Simulation summary

At the HSEsol level, the (110) surface of CdSiBi₂ (I4̄2d, #122) (9.2 Å thick) shows a calculated Eg (direct) of 0.703 eV.
At the HSE06 level, a free-standing 2D crystal of tetragonal AgI (N = 3 layers) shows a calculated Eg (direct) of 2.531 eV. When bulk AgI (wurtzite, P63mc) is measured, the band gap is 2.8 eV (300 K).
According to HSE06, the (001) surface of low cristobalite (SiO₂) (7.1 Å thick) has a calculated Eg (direct) of 5.280 eV. As measured, bulk SiO2 (P42/mnm) has an optical gap of 8.75 eV (single crystal, 290 K, optical absorption threshold).
At the PBE0 level, a free-standing 2D crystal of NbMoReS₆ (Cm, #8) (N = 2 layers) shows a calculated Eg (direct) of 2.364 eV.
According to HSE06, the (11-20) surface of In2SbBi (R3m) (7.2 Å film) has a calculated Eg (direct) of 0.715 eV.
According to HSE06, FeSi-type RuSi (remark: doubtful: the step to a band edge, which was taken from another method's bands, may not hold here) has a calculated Eg (direct) of 0.728 eV. In the lab, it shows a band gap of 0.26 eV (electrical transport).
At the HSE06@PBE level, wurtzite ZnTe (P63mc) shows a calculated Eg (direct) of 2.423 eV. Experiment gives ZnTe (P63mc) a band gap of 2.3 eV (nanostructure, micro-photoluminescence of single nanowires at room temperature).
According to HSE06@PBE, the (112̄0) surface of ZrSiC₂ (P6₃mc, #186) (8.2 Å thick) (remark: doubtful: the cells may differ in a second way, such as a distortion that only some of them made, so their differences needn't come from the stated change) has a calculated Eg (direct) of 1.762 eV.